Task: estimate the DFT-HSE06 result for Ag3Cu [I4/mmm].
Answer: density of states N(E) averaged over approximately EF ± 0.2 eV 0.234 states/eV per atom, mean Fermi velocity ⟨vF⟩ 14.70 10⁵ m/s, arithmetic mean of the Voigt and Reuss shear moduli 25.83 GPa, VRH-averaged elastic modulus E 71.01 GPa, c11 108.0 GPa and c12 91.72 GPa

Q: What does DFT-r2SCAN give for YCo2B2 [I4/mmm]?
A: The V/N is 11.8 Å3/atom.
Experiment gives it a volume of 11.84 Å³/atom (diffraction).

Q: What does DFT-PBEsol give for In2Ga3As5 [Imm2]?
A: The elastic Debye temperature θD is 287.0 K.

Task: estimate the DFT-HSE06 result for Cu2HgSiSSe3 [Cm].
Answer: hole effective mass (harmonic mean over directions) 0.331 m_e

Q: What does MACE-MPA-0 (machine-learned potential) give for Cr2FePd2 [Cmcm] (remark: doubtful: it relaxed to a cell whose proportions differ from the given one's by over 8%)?
A: The bulk elastic modulus is 126 GPa.

Q: What does AM05 give for yavapaiite-type BaGeP2O8 [C2/m]?
A: The V/N is 13.2 Å3/atom.
When it is measured, the volume is 12.95 Å³/atom (293 K, diffraction).

Task: estimate the DFT (LDA) result for Ba2Hf3S8 [C2/m].
Answer: enthalpy of formation -2.01 eV/atom

Q: What does PET-MAD-S 1.6 (machine-learned potential) give for InTiGa2 [P4/mmm]?
A: The c44 is 26.23 GPa, the VRH Poisson's ratio is 0.344, the polycrystalline longitudinal sound velocity is 4.117 km s⁻¹, the vt (polycrystal) is 2.007 km s⁻¹ and the elastic Debye temperature θD is 259.2 K.

Task: estimate the DD-RSH-CAM result for Ba2La4SO7 [R3m].
Answer: calculated bandgap 5.71 eV

Q: What does DFT-PBEsol give for Ba4Ca4Ga3Sn [P1]?
A: The V/N is 34.7 Å3/atom.

Task: estimate the r²SCAN+D3(BJ) result for InBi [P63mc].
Answer: V/N 37.8 Å3/atom
When InBi (P4/nmm) is measured, the volume is 29.88 Å³/atom (diffraction).

Task: estimate the PET-OMAD-S (machine-learned potential) result for Sn5Si7 [P3m1].
Answer: c44 18.58 GPa, VRH Poisson's ratio 0.320, estimated Vickers hardness (empirical correlation) 3.693 GPa, polycrystalline longitudinal sound velocity 4.648 km s⁻¹, vt (polycrystal) 2.391 km s⁻¹ and elastic Debye temperature θD 270.6 K